Heusler Co<sub>2</sub>VSi by PET-OMat-S (machine-learned potential) (remark: without LO-TO splitting) → top optical phonon 305 cm-1
MgPbO2 [P4/nmm], +1.6% uniaxial strain along [001], other dimensions held by PBEsol (remark: without LO-TO splitting) → top optical phonon 643 cm-1
Sn<sub>3</sub>SSe<sub>2</sub> [Immm] by PET-MAD-S 1.6 (machine-learned potential) (remark: without LO-TO splitting) → top optical phonon 162 cm-1
ordered Sn<sub>0.5</sub>Ge<sub>0.5</sub> [P6<sub>3</sub>mc], +2.4% equibiaxial strain in (11-20) by PET-OMAD-S (machine-learned potential) (remark: without LO-TO splitting) → top optical phonon 216 cm-1
α-Ta2C [P-3m1], -1% biaxial strain in the (0001) plane by PBE (remark: without LO-TO splitting) → top optical phonon 661 cm-1
PtCu3Sn4 [P2/m] by PBE (remark: without LO-TO splitting) → top optical phonon 226 cm-1
TiGe2O6 [C2] by PBEsol (remark: without LO-TO splitting) → top optical phonon 944 cm-1
ordered Mg<sub>0.5</sub>Cd<sub>0.5</sub>Te [P-4m2], [001] axis strained uniaxially by -1.6% by PBEsol (remark: doubtful: the differences between the cells may be largely numerical noise or rounding; without LO-TO splitting) → top optical phonon 266 cm-1
Ag<sub>5</sub>CuSn<sub>2</sub> [P2<sub>1</sub>/m] by PET-OMat-S (machine-learned potential) (remark: without LO-TO splitting) → top optical phonon 145 cm-1
BaSrTiSnO<sub>6</sub> [I-4] by SevenNet-l3i5 (machine-learned potential) (remark: without LO-TO splitting) → top optical phonon 757 cm-1
Zn<sub>2</sub>PbAs [Pm] by MACE-MPA-0 (machine-learned potential) (remark: doubtful; without LO-TO splitting) → top optical phonon 121 cm-1
fluorite-type CoSi<sub>2</sub>, at p = 12 GPa by GFN1-xTB (tight binding) (remark: without LO-TO splitting) → top optical phonon 392 cm-1
InAs by PBE (remark: without LO-TO splitting) → top optical phonon 201 cm-1; vs experiment: highest zone-centre phonon = 218.7 cm⁻¹ (zinc blende, 300 K, micro-Raman backscattering)
WS<sub>2</sub> [P6<sub>3</sub>/mmc], at p = 3 GPa by PBE+D3(BJ) (remark: without LO-TO splitting) → top optical phonon 447 cm-1; vs experiment: WS2 (P63/mmc): highest zone-centre phonon = 438 cm⁻¹ (at 300 K, by infrared reflectance, on a pressed pellet)
ScCd<sub>3</sub>C [Pm-3m] by LDA (remark: without LO-TO splitting) → top optical phonon 405 cm-1
NaO [P42/mmc] by PBEsol (remark: doubtful: the k-mesh, or the interpolation on it, may be too coarse; without LO-TO splitting) → top optical phonon 401 cm-1; vs experiment: NaO (P-62m): highest zone-centre phonon = 794 cm⁻¹ (powder, Raman)
Ga3AlSb4 [P3m1] by r2SCAN (remark: without LO-TO splitting) → top optical phonon 326 cm-1
CuPt-ordered GaP<sub>0.5</sub>As<sub>0.5</sub> [R3m], -0.75% equibiaxial strain in (11-20) by GFN1-xTB (tight binding) (remark: without LO-TO splitting) → top optical phonon 311 cm-1
CsCl-type AgLi by PBEsol (remark: without LO-TO splitting) → top optical phonon 340 cm-1
Ga<sub>4</sub>B<sub>3</sub>P<sub>7</sub> [Cm] by PET-OMAD-S (machine-learned potential) (remark: without LO-TO splitting) → top optical phonon 695 cm-1
ordered Sn<sub>0.25</sub>Si<sub>0.75</sub> [P3m1], [1-100] axis strained uniaxially by +2.4% by r2SCAN (remark: without LO-TO splitting) → top optical phonon 463 cm-1
KAlMo<sub>2</sub>O<sub>8</sub> [P-3m1], at p = 6 GPa by PBEsol (remark: without LO-TO splitting) → top optical phonon 1044 cm-1; vs experiment: KAlMo2O8 (P-3m1) at ambient pressure: highest zone-centre phonon = 1003 cm⁻¹ (powder, 295 K, Raman spectroscopy)
InScY<sub>4</sub>N<sub>6</sub> [P-6m2] by MACE-MPA-0 (machine-learned potential) (remark: without LO-TO splitting) → top optical phonon 543 cm-1
Ca<sub>3</sub>Mg<sub>3</sub>Gd<sub>2</sub> [R-3m] by PET-OMat-S (machine-learned potential) (remark: without LO-TO splitting) → top optical phonon 226 cm-1